vdW-DF2 gives zinc arsenide [P4_2/nmc, No. 137] a volume of 24.3 Å³/atom. Measurements on it find a volume of 20.33 Å³/atom (diffraction).
revPBE gives C40 VSi2 [P6422] a spin moment of V of 0.00 μB.
vdW-DF2 gives body-centered cubic vanadium a lattice constant a of 3.043 Å. Experimentally, it has a = 3.039 Å (bcc).
r2SCAN+rVV10 predicts that linnaeite (tricobalt tetrasulfide) has a cohesive energy of 4.46 eV per atom.
RPBE predicts that Er3Al5O12 [Ia-3d] has a longitudinal speed of sound of 6.93 km/s, a transverse speed of sound of 4.04 km/s and a Debye temperature of 596 K. Measurements on Er3Al5O12 (Ia-3d) find a Debye temperature of 630 K.
vdW-DF2 gives L12 Cu3Au [Pm-3m, No. 221] an energy of formation of -0.02 eV/atom. When it is measured, the formation enthalpy is -0.074 eV/atom (320 K).
RPA gives CsCl-type cesium iodide (r2SCAN+rVV10 optimized structure) a bulk modulus of 14 GPa. When CsI (Pm-3m) is measured, the bulk modulus is 11.9 GPa (CsCl structure, from equation-of-state fit, high-pressure X-ray diffraction).
rev-vdW-DF2 predicts that zircon-type lutetium phosphate [I4_1/amd, No. 141] has a calculated band gap of 5.93 eV. In the lab, it shows an optical gap of 8.6 eV (host exciton creation energy).